DFT results

Within r2SCAN+U, a FeInAs2O8(100) slab (I-4m2, No. 119) (2 O termination above FeInAs2O4) is found to have a μ_loc (topmost Fe atoms) of 4.03 μ_B. 2H-TaSe2 (P63/mmc, No. 194) was studied in r2SCAN+rVV10, where its hull distance equals 0.0 meV per atom, its density equals 8.35 g/cm³ and its formation enthalpy with spin-orbit coupling equals -0.940 eV atom⁻¹. Experiment gives it a density of 8.669 g/cm³ (2H). The (001) surface plane of Pt-Zn-Al compound Pt4Zn3Al (I4/mmm, No. 139) (half a layer of Zn termination above 2 Pt) was studied in r²SCAN, where its WF equals 4.2 eV. a Mg4P6ON12(110) slab (I-43m, No. 217) (half a layer of P termination above 2 N, from the bulk band edges) was studied in HSE, where its ionization potential (IP) equals 7.4 eV. The (110) surface plane of cobalt sulfide (CoS2) (Pa-3, No. 205) (S termination above Co2S2) was studied in r²SCAN, where its shift of the outer S atoms toward the vacuum, relative to the slab midplane equals -0.21 Å. Within r²SCAN, the (011) surface plane of strontium tin oxide (SrSnO3) (Imma, No. 74) (Sr termination above 2 O, from the bulk band edges) is found to have an ionization potential (IP) of 5.1 eV. Experiment gives SrSnO3 (Pnma) an ionisation energy of 7.923 eV (film, 11 nm, in situ UPS). A Tm_Mo center in MoSeS (P-3m1, No. 164) was studied in r2SCAN+rVV10 with HSE06 band edges (remark: further charges may be stable), where its ZPL of the conduction-band-to-defect transition (initial charge state 0) equals 1.02 eV, its structural relaxation energy after a defect of charge 0 captures an electron equals 0.06 eV, its Eem (radiative e⁻ capture, initial charge 0) equals 0.96 eV and its photoluminescence linewidth at room temperature for recombination of a conduction-band electron with the defect in charge state 0 equals 0.13 eV. A Sb_Al center in gallium aluminum antimonide (Ga7AlSb8) (F-43m, No. 216) was studied in HSE (remark: further charges may be stable), where its double donor level (2+/+) above Ev equals 0.49 eV, its double donor level (2+/+) below Ec equals 0.44 eV, its donor level (+/0) above Ev equals 0.88 eV and its donor level (+/0) below Ec equals 0.04 eV. A vanadium self-interstitial in tetragonal scheelite VBiO4 was studied in r2SCAN with HSE06 band edges, where its number of unpaired electrons in the +5 charge state equals 0.00, its number of unpaired electrons in the +4 charge state equals 1, its number of unpaired electrons in the +3 charge state equals 2, its number of unpaired electrons in the +2 charge state equals 3, its number of unpaired electrons in the +1 charge state equals 2 and its number of unpaired electrons in the 0 charge state equals 3. Within DD-RSH-CAM, Ti on Zr's site in Zr5Ti7O24 (Pc) (site 2a at 0 0.08 0) (remark: further charges may be stable) is found to have a transition level (2+/0) above Ev of 1.42 eV and a transition level (2+/0) below Ec of 4.37 eV. A V_Te center in cesium lithium mercury telluride (CsLiHgTe2) (I-4m2, No. 119) (optimal growth conditions for forming the defect) was studied in r2SCAN+rVV10 with HSE06 band edges, where its formation energy E_f of the defect with charge +2 for a Fermi level at the top of the valence band equals -0.12 eV, its formation energy E_f of the defect with charge 0 for a Fermi level at the top of the valence band equals 0.99 eV, its formation energy E_f of the defect with charge -1 for a Fermi level at the top of the valence band equals 2.26 eV and its formation energy E_f of the defect with charge -2 for a Fermi level at the top of the valence band equals 3.54 eV. Within HSE, the Sc_Hf–Ca_Hf pair in monoclinic HfO2 is found to have a complex binding energy (> 0 is attractive) for EF at midgap of -0.34 eV and a complex binding energy (> 0 is attractive) for EF at the CBM of -0.34 eV. N on O's site next to interstitial Li in β-Ga2O3 (C2/m) was studied in r²SCAN, where its complex binding energy (> 0 is attractive) for N_O[+] + Li_i[+] → (N_O-Li_i)[2+] equals -0.18 eV, its complex binding energy (> 0 is attractive) for N_O[0] + Li_i[+] → (N_O-Li_i)[+] equals 0.02 eV and its complex binding energy (> 0 is attractive) for N_O[−] + Li_i[+] → (N_O-Li_i)[0] equals 0.56 eV. Within r²SCAN, the (100) surface plane of yttrium cobalt boride (YCo4B4) (P42/nmc, No. 137) (B termination above half a layer of Co and YCo2B2) is found to have a mean of the two principal surface stresses (tension positive) of 1.1 N/m. Within HSE, a C6H8MnO4(11-1) slab (C2/c, No. 15) (H termination above H and MnHO, from the bulk band edges) is found to have a conduction band minimum below the vacuum level of 1.2 eV. a Ca3Ge2As4(010) slab (P21/c, No. 14) (Ca2As2 termination above Ge, from the bulk band edges) was studied in r²SCAN, where its conduction band minimum below the vacuum level equals 3.5 eV.